{"formula": "zinc-blende SiGe", "sg": "F-43m", "xc": "PBEsol", "volume [Å^3/atom]": 21}
{"formula": "Cd4SnGeSi2N8", "sg": "P1", "xc": "PET-OMAD-S (machine-learned potential)", "volume [Å^3/atom]": 13}
{"formula": "WSnO4", "sg": "Pnna", "case": "+2% biaxial strain in the (100) plane", "xc": "PBEsol", "volume [Å^3/atom]": 14, "experiment": "unstrained WSnO4 (Pnna): volume = 13.65 Å³/atom (diffraction)"}
{"formula": "YScTaNbO8", "sg": "P2", "xc": "MACE-MPA-0 (machine-learned potential)", "volume [Å^3/atom]": 13}
{"formula": "ordered Ta0.5Nb0.5N", "sg": "Cm", "case": "under biaxial strain of -2% in the (010) plane", "xc": "PBEsol", "volume [Å^3/atom]": 13}
{"formula": "Li2SbNbO6", "sg": "R-3", "case": "-2% uniaxial strain along [11-20]", "xc": "PET-OMat-S (machine-learned potential)", "volume [Å^3/atom]": 11}
{"formula": "gallium monoarsenide", "case": "under biaxial strain of +1.2% in the (110) plane", "xc": "GFN1-xTB (tight binding)", "volume [Å^3/atom]": 24, "experiment": "unstrained GaAs (F-43m): volume = 22.59 Å³/atom (diffraction)"}
{"formula": "GST-124", "sg": "R-3m", "xc": "PBEsol", "volume [Å^3/atom]": 29}
{"formula": "ScAu2 intermetallic", "sg": "I4/mmm", "xc": "SevenNet-l3i5 (machine-learned potential)", "volume [Å^3/atom]": 19}
{"formula": "yttrium cadmium bismuth oxide YCd4BiO4", "sg": "P4/mmm", "xc": "LDA", "volume [Å^3/atom]": 18}
{"formula": "VMoSi4", "sg": "F222", "xc": "PBEsol", "volume [Å^3/atom]": 13}
{"formula": "titanium tin selenide TiSnSe4", "sg": "P2/m", "xc": "optB88-vdW", "volume [Å^3/atom]": 25}
{"formula": "niobium zirconium carbide Nb4Zr2C3", "sg": "C2/m", "xc": "PBE", "volume [Å^3/atom]": 15}
{"formula": "WMoO6", "sg": "Pmm2", "case": "-0.75% uniaxial strain along [001]", "xc": "PBEsol", "volume [Å^3/atom]": 14}
{"formula": "In2GaSbAs2", "sg": "P3m1", "xc": "PBE", "volume [Å^3/atom]": 30}
{"formula": "NaLaTi2O6", "sg": "Pmm2", "xc": "LDA", "volume [Å^3/atom]": 11}
{"formula": "Fe3TeO6", "sg": "R3", "xc": "SevenNet-0 (machine-learned potential)", "volume [Å^3/atom]": 12}
{"formula": "ordered In0.5Ga0.5", "sg": "Pm-3m", "xc": "RPBE", "volume [Å^3/atom]": 25}
{"formula": "Cs2AgBiIBr5", "sg": "I4mm", "xc": "PET-OMat-S (machine-learned potential)", "volume [Å^3/atom]": 39}
{"formula": "ordered ZnS0.5Se0.5", "sg": "R-3m", "xc": "PBEsol", "volume [Å^3/atom]": 17}
{"formula": "Li2MgGa intermetallic", "sg": "P63/mmc", "xc": "PET-MAD-S 1.6 (machine-learned potential)", "volume [Å^3/atom]": 19}
{"formula": "tantalum tungsten chromium phosphide TaWCr2P4", "sg": "Amm2", "xc": "SevenNet-0 (machine-learned potential)", "remark": "doubtful: it relaxed to a cell whose proportions differ from the given one's by over 8%", "volume [Å^3/atom]": 14}
{"formula": "ordered W0.75Mo0.25Si2", "sg": "Immm", "xc": "PET-OMat-S (machine-learned potential)", "volume [Å^3/atom]": 14}
{"formula": "InGa7Se4S4", "sg": "Cm", "xc": "PET-OMAD-S+D3(BJ) (machine-learned potential)", "volume [Å^3/atom]": 22}